Relaxed structures from a DFT study of Be on Ce's site in CeO2 (Fm-3m)

They can include metastable forms and reference structures, such as a clean host or a free molecule. Learned potentials proposed many of the starting structures, and made any amorphous part.

A periodic cell (BeCe38O78, charge -2), relaxed in r2SCAN:
117
Lattice="-8.1565 5.4377 8.1565 -8.1565 -8.1565 5.4377 8.1565 5.4377 8.1565" pbc="T T T"
O -1.474 -1.498 1.482
Ce -2.692 -0.025 2.681
O 1.355 1.35 3.965
O -4.074 -4.087 4.079
O -4.086 -1.369 4.083
O -1.353 -1.368 4.126
O -1.351 1.331 4.127
O -4.087 1.359 4.084
Ce -5.416 -5.427 5.428
Ce -2.717 -2.711 5.437
Ce -5.437 0.013 5.436
Ce -0.002 -0.016 5.442
Ce -2.724 2.7 5.439
Ce 2.718 2.711 5.421
O -6.771 -7.11 6.507
O -6.787 -4.176 6.798
O -4.076 -4.062 6.8
O -6.793 -1.368 6.796
O -4.085 -1.361 6.799
O -1.366 -1.366 6.806
O -4.079 1.34 6.799
O -1.363 1.353 6.825
O 1.363 1.353 6.763
O -6.797 1.451 6.79
O -4.076 4.057 6.768
O -1.369 4.067 6.793
O 1.33 4.06 6.791
O 4.021 4.08 6.8
O -6.772 4.368 7.101
Ce -8.208 -5.502 8.112
Ce -5.439 -2.74 8.168
Ce -8.159 -0.018 8.159
Ce -2.73 -0.008 8.162
Ce -5.458 2.738 8.199
Ce -0.007 2.711 8.16
Ce -2.711 5.434 8.152
Ce 2.698 5.427 8.155
O -9.522 -4.12 9.494
O -6.804 -4.104 9.513
O -4.084 -4.092 9.511
O -9.514 -1.402 9.514
O -6.795 -1.422 9.515
O -4.083 -1.36 9.514
O -1.345 -1.361 9.481
O -6.815 1.244 9.5
O -9.514 1.288 9.506
O -4.088 1.368 9.529
O -1.378 1.358 9.526
O 1.351 1.356 9.498
O -4.019 4.105 9.488
O -1.345 4.075 9.514
O 1.338 4.069 9.523
O 4.03 4.076 9.505
O -6.62 3.824 9.755
Ce -5.457 5.388 10.848
Ce -8.16 -2.751 10.863
Ce -2.698 -2.716 10.915
Ce -10.869 -0.007 10.865
Ce -5.444 -0.016 10.88
Ce -0.035 -0.016 10.891
Ce -8.174 2.716 10.865
Ce -2.718 2.715 10.882
Ce 2.717 2.72 10.871
Ce -0.004 5.446 10.887
O -1.473 -1.245 12.124
O -12.228 -1.372 12.236
O -9.521 -1.371 12.233
O -6.829 -1.368 12.23
O -4.129 -1.378 12.245
O -9.527 1.341 12.232
O -4.075 1.347 12.233
O -1.341 1.41 12.24
O 1.368 1.386 12.237
O -4.078 4.053 12.227
O -1.36 4.102 12.237
O 1.358 4.092 12.237
O -4.079 6.784 12.242
O 1.351 6.794 12.237
O -6.792 1.348 12.256
O -6.805 4.087 12.332
O -1.366 6.821 12.253
Be -15.223 -2.413 13.288
Ce -8.164 -0.005 13.595
Ce -2.702 -0.042 13.59
Ce -5.438 2.707 13.601
Ce 0.001 2.716 13.588
Ce -2.725 5.443 13.598
Ce -0.052 8.197 13.646
O -1.487 9.391 14.827
O -4.138 -1.38 14.95
O -9.515 1.353 14.935
O -1.339 1.393 14.938
O -1.364 4.067 14.948
O -4.079 6.79 14.95
O -9.524 -1.365 14.959
O -6.827 -1.36 14.958
O -12.23 -1.328 14.961
O -6.796 1.349 14.993
O -4.077 1.347 14.96
O -6.795 4.069 14.989
O -4.08 4.072 14.95
O -1.346 6.75 14.963
O -1.489 -1.245 15.079
Ce -10.878 -0.002 16.317
Ce -5.439 -0.02 16.323
Ce -8.157 2.721 16.324
Ce -2.714 2.699 16.3
Ce -5.438 5.437 16.314
Ce -2.695 8.184 16.322
O -9.502 1.373 17.628
O -4.078 1.355 17.659
O -6.786 4.07 17.668
O -4.069 4.074 17.666
O -4.086 6.788 17.685
O -6.79 1.35 17.779
Ce -5.418 2.721 19.02
O -6.777 4.133 20.344

A periodic cell (BeCe38O78), relaxed in r2SCAN:
117
Lattice="-8.1565 5.4377 8.1565 -8.1565 -8.1565 5.4377 8.1565 5.4377 8.1565" pbc="T T T"
Be -0.274 0.464 0.762
O -1.044 -0.991 1.319
Ce -2.664 0.01 2.701
O -4.071 -4.088 4.085
O -4.074 -1.374 4.065
O -1.368 -1.365 4.079
O -4.052 1.349 4.075
O -1.333 1.362 4.079
O 1.375 1.374 4.104
Ce -2.706 -2.732 5.424
Ce -5.417 -0.016 5.43
Ce -2.708 2.711 5.441
Ce 2.721 2.692 5.436
Ce -5.458 -5.465 5.474
Ce 0.008 0.001 5.455
O -6.648 3.909 6.648
O -7.027 -6.989 6.84
O -6.789 -4.156 6.799
O -4.084 -4.098 6.786
O -6.784 -1.429 6.785
O -4.061 -1.369 6.792
O -6.787 1.274 6.788
O -4.055 1.342 6.798
O -1.346 1.355 6.797
O 1.379 1.355 6.809
O -4.009 4.083 6.791
O -1.331 4.077 6.796
O 1.354 4.088 6.8
O 4.017 4.091 6.786
O -1.349 -1.362 6.853
Ce -5.432 -2.731 8.149
Ce -8.136 -0.003 8.149
Ce -5.434 2.715 8.138
Ce 0.025 2.736 8.146
Ce -2.71 5.426 8.146
Ce -8.15 -5.439 8.18
Ce -2.714 -0.006 8.167
Ce 2.759 5.438 8.157
O -9.51 -4.055 9.525
O -6.787 -4.081 9.52
O -4.065 -4.111 9.502
O -6.784 -1.394 9.513
O -4.084 -1.393 9.498
O -9.506 -1.308 9.52
O -6.784 1.272 9.494
O -4.049 1.338 9.534
O -1.33 1.367 9.5
O 1.383 1.371 9.519
O -9.506 1.492 9.5
O -3.955 4.084 9.497
O -1.287 4.08 9.513
O 1.448 4.087 9.513
O 4.208 4.086 9.501
O -1.355 -1.356 9.67
O -6.547 3.87 9.662
Ce -2.731 -2.835 10.816
Ce 0.052 0.041 10.825
Ce -8.11 2.783 10.82
Ce -8.136 -2.717 10.873
Ce -10.878 0.028 10.872
Ce -5.414 0.003 10.859
Ce -2.708 2.716 10.864
Ce 2.765 2.72 10.874
Ce -5.462 5.4 10.856
Ce 0.021 5.429 10.867
O -12.351 -1.353 12.232
O -9.516 -1.359 12.224
O -6.701 -1.351 12.228
O -3.801 -1.361 12.239
O -1.364 1.218 12.225
O 1.381 1.32 12.232
O -9.515 1.351 12.214
O -6.785 1.376 12.207
O -1.349 4.014 12.23
O -4.076 4.058 12.223
O 1.365 4.053 12.228
O -4.06 6.779 12.229
O -1.344 6.765 12.222
O 1.385 6.782 12.223
O -4.09 1.366 12.259
O -6.814 4.109 12.289
O -0.189 -1.707 12.689
Ce -8.149 0.02 13.569
Ce -5.449 2.733 13.586
Ce 0.009 2.705 13.594
Ce -2.707 5.436 13.585
Ce 0.02 8.158 13.612
Ce -2.766 0.089 13.676
O -1.507 9.399 14.777
O -12.309 -1.359 14.944
O -9.541 -1.364 14.941
O -6.819 -1.364 14.939
O -1.434 -1.236 14.939
O -9.508 1.354 14.91
O -6.798 1.359 14.923
O -1.344 4.082 14.942
O -4.045 6.813 14.95
O -4.122 -1.339 14.954
O -4.078 1.379 14.974
O -1.359 1.425 14.965
O -6.785 4.077 14.98
O -4.067 4.094 14.951
O -1.331 6.765 14.957
Ce -10.869 -0.033 16.29
Ce -5.447 -0.018 16.315
Ce -8.142 2.71 16.308
Ce -2.707 2.754 16.332
Ce -5.401 5.44 16.319
Ce -2.648 8.205 16.255
O -9.509 1.35 17.579
O -6.804 1.363 17.608
O -4.083 1.342 17.679
O -6.774 4.091 17.701
O -4.053 4.073 17.67
O -4.061 6.799 17.673
Ce -5.443 2.625 19.029
O -6.967 3.989 20.45

A periodic cell (BeCe38O78, charge +2), relaxed in r2SCAN:
117
Lattice="-8.1565 5.4377 8.1565 -8.1565 -8.1565 5.4377 8.1565 5.4377 8.1565" pbc="T T T"
O -1.486 -1.471 1.54
Ce -2.782 -0.116 2.736
O -1.345 1.351 3.799
O -4.102 -4.088 4.078
O -4.099 -1.383 4.065
O -4.096 1.338 4.078
O 1.382 1.413 4.098
O -1.382 -1.366 4.189
Ce -5.417 -5.401 5.418
Ce -5.465 -0.006 5.42
Ce -0.004 0.014 5.389
Ce -2.717 2.715 5.383
Be -7.491 -7.48 5.458
Ce -2.734 -2.726 5.466
Ce 2.718 2.74 5.46
O -1.353 1.358 6.664
O -6.857 -6.847 6.809
O -6.786 -4.072 6.785
O -4.077 -4.066 6.801
O -6.812 -1.364 6.781
O -4.082 -1.353 6.789
O -6.785 1.354 6.775
O -4.058 1.354 6.777
O 1.352 1.365 6.792
O -4.097 4.071 6.754
O -1.393 4.082 6.783
O 1.324 4.093 6.785
O 4.007 4.11 6.809
O -1.349 -1.356 6.87
O -6.847 4.086 6.852
Ce -8.162 -0.003 8.14
Ce -5.378 2.656 8.083
Ce -0.018 2.73 8.121
Ce -8.074 -5.365 8.18
Ce -5.428 -2.683 8.153
Ce -2.703 -0.018 8.155
O -7.021 4.515 8.231
O -9.491 -4.084 9.517
O -4.074 -4.085 9.518
O -6.792 -4.028 9.501
O -9.528 -1.38 9.496
O -4.089 -1.366 9.497
O -6.803 -1.278 9.506
O -9.514 1.303 9.502
O -4.063 1.345 9.486
O -1.351 1.37 9.459
O 1.355 1.365 9.499
O -6.789 1.543 9.517
O -4.228 4.076 9.518
O -1.438 4.084 9.494
O 1.3 4.086 9.496
O 4.001 4.089 9.506
O -1.357 -1.349 9.618
Ce 0.033 0.025 10.849
Ce -2.74 2.738 10.842
Ce 2.693 2.714 10.849
Ce -2.747 -2.793 10.87
Ce -8.176 -2.692 10.88
Ce -10.893 -0.007 10.85
Ce -5.459 0.025 10.857
Ce -8.286 2.672 10.896
Ce -0.009 5.434 10.863
Ce -5.381 5.535 10.901
O -6.822 4.121 11.972
O -12.244 -1.358 12.215
O -9.535 -1.361 12.229
O -6.813 -1.342 12.222
O -4.102 -1.315 12.21
O -9.552 1.355 12.22
O -4.119 1.404 12.197
O -1.391 1.351 12.192
O 1.343 1.363 12.217
O -4.089 4.111 12.233
O -1.369 4.065 12.214
O 1.337 4.07 12.222
O -4.082 6.806 12.216
O -1.383 6.791 12.229
O 1.335 6.793 12.208
O -1.364 -1.398 12.295
O -6.84 1.372 12.259
Ce -2.798 0.063 13.529
Ce -10.893 -2.719 13.569
Ce -5.45 -2.701 13.579
Ce -8.158 0.001 13.598
Ce -5.465 2.74 13.564
Ce -0.015 2.708 13.572
Ce -2.726 5.419 13.593
Ce -0.084 8.129 13.583
O -0.937 -1.579 13.674
O -6.807 4.095 14.842
O -1.529 9.341 14.793
O -9.502 -1.361 14.941
O -12.232 -1.339 14.936
O -6.74 -1.346 14.943
O -9.512 1.364 14.926
O -4.109 1.384 14.903
O -1.364 3.996 14.935
O -4.089 4.086 14.946
O -4.077 6.812 14.935
O -3.915 -1.342 14.951
O -1.376 1.208 14.957
O -6.804 1.374 14.995
O -1.35 6.706 14.955
Ce -10.862 0.01 16.295
Ce -5.436 0.005 16.32
Ce -8.154 2.721 16.323
Ce -2.723 2.703 16.293
Ce -5.429 5.459 16.282
Ce -2.699 8.183 16.307
O -9.508 1.364 17.597
O -4.062 1.354 17.637
O -6.787 4.098 17.653
O -4.085 4.07 17.656
O -4.086 6.797 17.662
O -6.777 1.363 17.76
Ce -5.427 2.762 19.011
O -6.807 4.083 20.46

A periodic cell (BeCe38O78, charge +4, atomic moments summing to 1.7 μB), relaxed in r2SCAN:
117
Lattice="-8.1565 5.4377 8.1565 -8.1565 -8.1565 5.4377 8.1565 5.4377 8.1565" pbc="T T T"
O -1.401 -1.4 1.494
Ce -2.769 -0.11 2.759
O -1.345 1.355 3.822
O -4.088 -4.088 4.085
O -4.087 -1.382 4.073
O -4.099 1.335 4.1
O 1.387 1.406 4.11
O -1.378 -1.373 4.187
Ce -5.389 -5.391 5.424
Ce -5.459 -0.026 5.428
Ce 0.002 0.012 5.407
Ce -2.716 2.709 5.392
Be -7.425 -7.433 5.497
Ce -2.724 -2.735 5.476
Ce 2.722 2.729 5.472
O -1.342 1.348 6.672
O -6.837 -6.838 6.816
O -6.784 -4.073 6.792
O -4.072 -4.084 6.805
O -6.806 -1.363 6.788
O -4.074 -1.371 6.797
O -4.029 1.318 6.809
O -6.764 1.369 6.784
O 1.365 1.361 6.8
O -4.169 4.046 6.759
O -1.419 4.072 6.79
O 1.323 4.087 6.796
O 4.025 4.107 6.811
O -1.339 -1.374 6.901
O -6.882 4.085 7.062
Ce -8.156 -0.012 8.149
Ce -5.309 2.549 8.135
Ce -0.014 2.723 8.12
Ce -8.066 -5.352 8.225
Ce -5.426 -2.691 8.153
Ce -2.678 -0.051 8.17
O -7.11 4.514 8.313
O -9.486 -4.076 9.527
O -4.068 -4.106 9.521
O -6.782 -4.031 9.517
O -9.517 -1.368 9.505
O -4.076 -1.404 9.507
O -6.795 -1.285 9.515
O -9.497 1.334 9.511
O -4.027 1.298 9.518
O -1.32 1.35 9.461
O 1.373 1.356 9.505
O -6.766 1.521 9.539
O -4.249 4.045 9.522
O -1.442 4.065 9.502
O 1.319 4.074 9.501
O 4.044 4.087 9.515
O -1.341 -1.377 9.691
Ce -2.77 -2.832 10.835
Ce 0.071 0.041 10.818
Ce -8.171 -2.693 10.893
Ce -10.874 -0.002 10.86
Ce -5.459 -0.003 10.883
Ce -8.267 2.669 10.922
Ce -2.718 2.716 10.863
Ce 2.716 2.713 10.853
Ce -0.002 5.405 10.86
Ce -5.358 5.52 10.941
O -6.811 4.112 12.001
O -12.24 -1.366 12.214
O -9.525 -1.368 12.24
O -6.795 -1.352 12.236
O -4.069 -1.316 12.22
O -1.395 1.263 12.193
O 1.354 1.346 12.213
O -9.542 1.353 12.224
O -4.134 1.41 12.224
O -1.359 4.013 12.223
O -4.075 4.103 12.243
O 1.351 4.055 12.228
O -4.075 6.792 12.228
O -1.38 6.757 12.232
O 1.322 6.778 12.216
O -6.842 1.365 12.284
O -1.348 -1.447 12.503
Ce -10.895 -2.731 13.572
Ce -5.445 -2.714 13.594
Ce -8.155 -0.01 13.615
Ce -2.888 0.117 13.579
Ce -5.482 2.749 13.581
Ce 0.001 2.687 13.576
Ce -2.72 5.398 13.606
Ce -0.102 8.078 13.551
O -0.921 -1.698 13.75
O -1.489 9.358 14.785
O -12.225 -1.362 14.941
O -9.497 -1.383 14.946
O -9.51 1.348 14.929
O -4.131 1.395 14.93
O -1.355 3.972 14.943
O -6.805 4.088 14.856
O -4.059 6.814 14.943
O -6.732 -1.359 14.956
O -3.919 -1.336 14.974
O -1.378 1.164 14.956
O -6.809 1.363 15.046
O -4.081 4.086 14.954
O -1.337 6.701 14.956
Ce -10.859 -0.015 16.284
Ce -8.148 2.7 16.337
Ce -2.71 2.707 16.309
Ce -5.408 5.465 16.279
Ce -2.678 8.185 16.307
Ce -5.447 -0.011 16.352
O -9.511 1.329 17.59
O -4.057 1.361 17.646
O -6.766 4.094 17.654
O -4.071 4.067 17.663
O -4.064 6.8 17.665
O -6.78 1.351 17.848
Ce -5.392 2.78 18.986
O -6.817 4.053 20.486

A periodic cell (BeCe38O78, charge -1, atomic moments summing to 0.8 μB), relaxed in r2SCAN:
117
Lattice="-8.1565 5.4377 8.1565 -8.1565 -8.1565 5.4377 8.1565 5.4377 8.1565" pbc="T T T"
O -1.372 -1.387 1.377
Ce -2.742 0.051 2.72
O -1.38 -1.384 4.032
O 1.339 1.343 3.958
O -4.061 -4.069 4.064
O -4.101 -1.341 4.094
O -1.37 1.342 4.129
O -4.098 1.376 4.09
Ce -5.416 -5.424 5.425
Ce -2.72 -2.709 5.429
Ce -5.45 0.012 5.446
Ce -0.01 -0.016 5.434
Ce 2.701 2.709 5.408
Ce -2.728 2.718 5.452
O -6.767 -7.107 6.504
O 1.35 1.348 6.749
O -6.792 -4.176 6.798
O -4.078 -4.059 6.791
O -6.801 -1.36 6.803
O -4.089 -1.36 6.804
O -1.368 -1.363 6.763
O -4.089 1.347 6.803
O -1.368 1.353 6.822
O -6.813 1.452 6.805
O -4.077 4.064 6.774
O -1.371 4.07 6.795
O 1.327 4.06 6.79
O 4.009 4.063 6.799
O -6.771 4.369 7.098
Ce -8.207 -5.497 8.109
Ce -5.441 -2.74 8.165
Ce -8.166 -0.013 8.164
Ce -2.735 -0.004 8.157
Ce -5.457 2.741 8.195
Ce -0.01 2.709 8.157
Ce 2.698 5.424 8.159
O -9.523 -4.101 9.495
O -6.811 -4.111 9.508
O -4.089 -4.092 9.51
O -9.512 -1.358 9.515
O -6.795 -1.423 9.517
O -4.082 -1.363 9.522
O -1.35 -1.362 9.461
O -6.821 1.238 9.52
O -9.537 1.382 9.53
O -4.094 1.367 9.527
O -1.385 1.358 9.524
O 1.343 1.357 9.495
O -4.029 4.104 9.49
O -1.339 4.076 9.515
O 1.367 4.072 9.521
O 4.104 4.06 9.524
O -6.643 3.827 9.752
Ce -5.456 5.395 10.842
Ce -8.16 -2.744 10.867
Ce -2.7 -2.712 10.913
Ce -10.869 0.005 10.865
Ce -5.433 -0.031 10.881
Ce -0.035 -0.013 10.886
Ce -8.098 2.676 10.908
Ce -2.719 2.711 10.88
Ce 2.719 2.723 10.87
Ce -0.006 5.446 10.892
O -1.479 -1.244 12.113
O -12.226 -1.357 12.235
O -9.521 -1.371 12.235
O -6.823 -1.375 12.238
O -9.502 1.334 12.249
O -4.065 1.335 12.235
O -1.337 1.407 12.241
O 1.376 1.389 12.232
O -4.083 4.049 12.226
O -1.365 4.098 12.236
O 1.35 4.092 12.239
O -4.091 6.781 12.233
O 1.342 6.799 12.249
O -4.127 -1.393 12.254
O -6.774 1.339 12.263
O -6.812 4.071 12.336
O -1.372 6.82 12.257
Be -15.218 -2.408 13.282
Ce -10.869 -2.717 13.592
Ce -8.168 -0.015 13.608
Ce -2.702 -0.043 13.582
Ce -5.426 2.704 13.613
Ce 0 2.713 13.587
Ce -2.728 5.429 13.583
Ce -0.051 8.199 13.649
O -1.343 1.37 14.941
O -4.082 4.067 14.95
O -1.364 4.059 14.95
O -4.091 6.785 14.932
O -1.489 9.395 14.874
O -9.528 -1.363 14.964
O -6.831 -1.362 14.965
O -4.148 -1.378 14.965
O -12.233 -1.328 14.96
O -4.078 1.347 14.962
O -9.521 1.356 14.951
O -6.8 1.351 14.999
O -6.804 4.069 14.986
O -1.365 6.742 14.965
O -1.49 -1.285 15.07
Ce -10.883 -0.001 16.32
Ce -5.456 -0.005 16.33
Ce -8.163 2.721 16.323
Ce -2.717 2.702 16.303
Ce -5.452 5.429 16.312
Ce -2.745 8.145 16.254
O -9.507 1.372 17.657
O -4.082 1.363 17.662
O -6.791 4.07 17.665
O -4.07 4.077 17.667
O -4.101 6.781 17.66
O -6.798 1.351 17.781
Ce -5.418 2.729 19.02
O -6.777 4.138 20.342

A periodic cell (BeCe38O78, charge +1, atomic moments summing to 0.9 μB), relaxed in r2SCAN:
117
Lattice="-8.1565 5.4377 8.1565 -8.1565 -8.1565 5.4377 8.1565 5.4377 8.1565" pbc="T T T"
O -1.427 -1.116 1.11
Ce -2.705 0.042 2.687
O -1.359 -1.376 4.023
O -4.077 -4.071 4.084
O -4.081 -1.337 4.104
O -4.085 1.4 4.09
O -1.352 1.349 4.183
O 1.369 1.367 4.159
Ce -2.741 -2.713 5.443
Ce -5.424 0.007 5.426
Ce -0.002 0.021 5.437
Ce -2.706 2.73 5.432
Ce -5.466 -5.452 5.455
Ce 2.707 2.752 5.454
O -4.077 -4.077 6.81
O -6.79 -3.985 6.804
O -4.07 -1.364 6.805
O -1.35 -1.364 6.827
O -6.79 -1.24 6.814
O -4.035 1.331 6.814
O -1.347 1.357 6.838
O 1.355 1.372 6.836
O -6.776 1.564 6.797
O -4.238 4.064 6.797
O -1.422 4.082 6.805
O 1.331 4.091 6.81
O 4.075 4.096 6.821
O -6.646 -6.651 6.952
O -7.325 4.609 7.898
Be 7.242 5.087 7.87
Ce -8.142 -5.427 8.156
Ce -5.429 -2.69 8.171
Ce -8.154 0.04 8.166
Ce -2.675 -0.025 8.184
Ce -5.292 2.616 8.178
Ce -0.013 2.701 8.184
Ce -2.717 5.441 8.167
Ce 2.702 5.444 8.177
O -6.9 4.215 9.105
O -9.512 -4.058 9.526
O -4.075 -4.06 9.533
O -6.785 -4.037 9.534
O -4.066 -1.354 9.527
O -9.5 -1.308 9.521
O -6.795 -1.296 9.528
O -4.04 1.333 9.524
O -1.339 1.345 9.546
O -9.504 1.449 9.533
O -4.142 4.049 9.545
O -1.393 4.07 9.53
O 1.333 4.07 9.528
O 4.046 4.06 9.539
O -1.337 -1.378 9.613
O 1.369 1.339 9.552
O -6.769 1.476 9.559
Ce -8.16 -2.698 10.882
Ce -2.723 -2.721 10.903
Ce -10.865 0.019 10.89
Ce -5.431 0.001 10.915
Ce 0.05 -0.042 10.934
Ce -8.211 2.718 10.911
Ce -2.705 2.697 10.91
Ce 2.718 2.717 10.89
Ce -0.001 5.416 10.864
Ce -5.401 5.558 10.906
O -6.796 4.083 12.023
O -12.158 -1.363 12.237
O -9.487 -1.354 12.246
O -6.788 -1.348 12.246
O -4.079 -1.337 12.227
O -1.358 1.242 12.239
O -9.514 1.372 12.227
O -4.092 1.387 12.239
O -1.36 4.03 12.247
O 1.369 4.089 12.245
O -4.085 6.831 12.228
O -1.379 6.766 12.231
O 1.336 6.783 12.222
O -6.823 1.376 12.288
O 1.345 1.374 12.262
O -4.073 4.109 12.263
O -1.368 -1.681 12.536
Ce -0.09 8.078 13.523
Ce -8.154 -0.006 13.619
Ce -2.682 -0.049 13.648
Ce -5.422 2.719 13.587
Ce 0.011 2.729 13.614
Ce -2.732 5.417 13.61
O -6.796 4.081 14.849
O -12.176 -1.371 14.944
O -9.512 1.369 14.934
O -1.34 1.444 14.946
O -4.087 6.808 14.945
O -1.331 9.424 14.886
O -9.503 -1.362 14.955
O -6.808 -1.356 14.962
O -4.134 -1.378 14.959
O -4.078 1.349 14.96
O -4.077 4.074 14.961
O -1.346 4.108 14.971
O -1.365 6.758 14.956
O -6.791 1.366 15.063
O -1.506 -1.145 15.194
Ce -10.881 0.024 16.295
Ce -5.428 0.011 16.341
Ce -8.154 2.716 16.326
Ce -2.697 2.726 16.298
Ce -5.441 5.463 16.294
Ce -2.751 8.167 16.32
O -9.518 1.337 17.623
O -6.782 4.069 17.571
O -4.063 1.402 17.663
O -4.065 4.113 17.676
O -4.069 6.799 17.67
O -6.803 1.359 17.924
Ce -5.37 2.832 18.984
O -6.65 4.148 20.245

A periodic cell (BeCe38O78, charge +3, atomic moments summing to 0.9 μB), relaxed in r2SCAN:
117
Lattice="-8.1565 5.4377 8.1565 -8.1565 -8.1565 5.4377 8.1565 5.4377 8.1565" pbc="T T T"
Ce -2.734 0.13 2.75
O -1.358 -1.361 3.915
O -4.041 -4.041 4.075
O -4.083 -1.322 4.062
O -4.068 1.388 4.066
O -1.345 1.372 4.117
O 1.351 1.356 4.078
Ce -2.702 -2.696 5.417
Ce -5.435 -0.012 5.426
Ce 0.009 0.013 5.429
Ce -2.687 2.732 5.429
Ce 2.694 2.727 5.409
Ce -5.394 -5.37 5.542
O -6.659 -6.652 6.846
O -4.067 -4.059 6.794
O -6.795 -3.996 6.767
O -1.351 -1.354 6.761
O -6.801 -1.312 6.784
O -4.069 -1.35 6.778
O -6.79 1.386 6.778
O -4.075 1.359 6.791
O -1.349 1.369 6.791
O 1.364 1.364 6.774
O -6.838 4.117 6.803
O -4.071 4.065 6.769
O -1.353 4.099 6.776
O 1.362 4.097 6.773
O 4.075 4.06 6.756
Ce -8.156 -5.447 8.098
Ce -5.451 -2.686 8.147
Ce -8.148 0.024 8.148
Ce -2.724 0.007 8.131
Ce -5.414 2.69 8.111
Ce 0.012 2.761 8.101
O -8.224 4.27 9.116
O -6.792 -4.068 9.491
O -4.064 -4.064 9.502
O -9.512 -4.041 9.49
O -4.082 -1.368 9.505
O -9.507 -1.279 9.509
O -6.797 -1.339 9.504
O -6.777 1.371 9.518
O -4.066 1.355 9.505
O -1.353 1.403 9.472
O 1.359 1.41 9.469
O -9.545 1.507 9.524
O -6.845 4.105 9.536
O -4.16 4.08 9.498
O -1.364 4.1 9.488
O 1.467 4.097 9.493
O 4.344 4.084 9.483
O -1.369 -1.336 9.555
Ce -0.012 0.165 10.743
Ce -2.758 -2.782 10.822
Ce -8.152 -2.703 10.846
Ce 0.01 5.423 10.842
Ce -10.893 0.02 10.869
Ce -5.406 -0.005 10.87
Ce -2.745 2.742 10.867
Ce 2.771 2.731 10.865
Ce -5.433 5.529 10.883
Ce -8.1 2.642 10.958
O -12.469 -1.359 12.226
O -9.591 -1.356 12.218
O -6.751 -1.365 12.224
O -3.917 -1.361 12.217
O 1.386 1.202 12.189
O -6.782 1.338 12.245
O -1.375 1.337 12.187
O -4.09 1.379 12.249
O 1.373 4.009 12.207
O -4.07 4.102 12.22
O -1.355 4.068 12.212
O -4.081 6.821 12.222
O -1.346 6.79 12.208
O 1.359 6.767 12.216
O -1.084 -1.379 12.293
O -9.495 1.344 12.252
O -6.785 4.068 12.275
O 0.14 -1.84 12.592
Ce 0.006 8.114 13.547
Ce -10.895 -2.713 13.588
Ce -5.402 -2.709 13.571
Ce -8.156 -0.015 13.608
Ce -5.432 2.737 13.604
Ce 0.002 2.73 13.574
Ce -2.716 5.423 13.565
Ce -2.751 0.065 13.682
O -9.498 -1.36 14.934
O -6.817 -1.362 14.933
O -4.164 -1.341 14.941
O -1.352 1.424 14.915
O -4.075 4.089 14.943
O -1.345 4.104 14.938
O -4.077 6.791 14.944
O -1.36 6.799 14.921
O -12.162 -1.344 14.95
O -9.505 1.375 14.967
O -6.805 1.372 14.956
O -4.072 1.374 14.964
O -6.798 4.085 15.032
O -1.326 9.535 15.006
O -1.528 -1.223 15.055
Be 0.004 10.08 15.701
Ce -2.75 8.09 16.214
Ce -10.848 0.001 16.296
Ce -5.465 0.001 16.291
Ce -8.158 2.722 16.319
Ce -2.69 2.757 16.303
Ce -5.432 5.436 16.307
O -6.794 1.344 17.654
O -9.511 1.358 17.684
O -4.079 1.372 17.665
O -4.055 4.069 17.662
O -4.097 6.788 17.653
O -6.781 4.098 17.845
Ce -5.379 2.639 18.961

A periodic cell (BeCe19O40, charge -2), relaxed in r2SCAN with forces of up to 0.25 eV/Å left:
60
Lattice="-2.7188 5.4377 8.1565 8.1565 5.4377 2.7188 -8.1565 5.4377 -2.7188" pbc="T T T"
O -6.672 6.909 -1.24
Ce -2.72 2.707 -0.003
Ce -5.462 5.435 -0.027
Ce -2.715 8.172 -0.004
O -1.384 9.632 1.248
O -1.374 4.051 1.341
O 1.325 4.103 1.344
O -1.374 6.823 1.342
O 1.325 6.771 1.342
O -4.086 4.075 1.376
O 4.046 4.074 1.373
O -6.81 6.787 1.402
O -4.086 6.803 1.377
O 4.048 6.803 1.372
O -4.101 9.518 1.37
O 1.484 9.407 1.477
Ce 0.011 2.663 2.668
Ce -2.717 5.437 2.722
Ce 2.684 5.44 2.719
Be 7.001 5.45 2.72
Ce -5.442 8.16 2.735
Ce 0.015 8.214 2.663
Ce -2.707 10.876 2.719
O -1.382 4.089 4.023
O 6.775 6.678 3.962
O -1.381 6.79 4.023
O -9.387 9.41 3.953
O 1.346 4.062 4.061
O -4.086 6.792 4.124
O 1.345 6.813 4.062
O 4.057 6.797 4.09
O -6.742 9.531 4.079
O -4.045 9.507 4.081
O -1.348 9.505 4.054
O 1.344 9.527 4.123
O -4.047 12.244 4.081
O -1.349 12.245 4.054
Ce -0.026 5.436 5.444
Ce -5.404 10.875 5.431
Ce -0.003 10.877 5.444
Ce -2.685 8.098 5.476
Ce 2.714 8.154 5.451
Ce -2.683 13.654 5.476
O -1.232 6.904 6.67
O 1.415 6.783 6.798
O -6.742 9.531 6.787
O -4.056 9.48 6.791
O -1.371 9.538 6.795
O 1.354 9.509 6.812
O 4.07 9.52 6.842
O -6.744 12.222 6.788
O -1.371 12.212 6.795
O 1.354 12.242 6.812
O -4.056 12.27 6.79
O -4.106 6.676 6.922
Ce -2.72 10.876 8.146
Ce -0.025 8.115 8.156
Ce 2.709 10.875 8.182
Ce -0.027 13.637 8.158
O 4.049 9.635 9.637
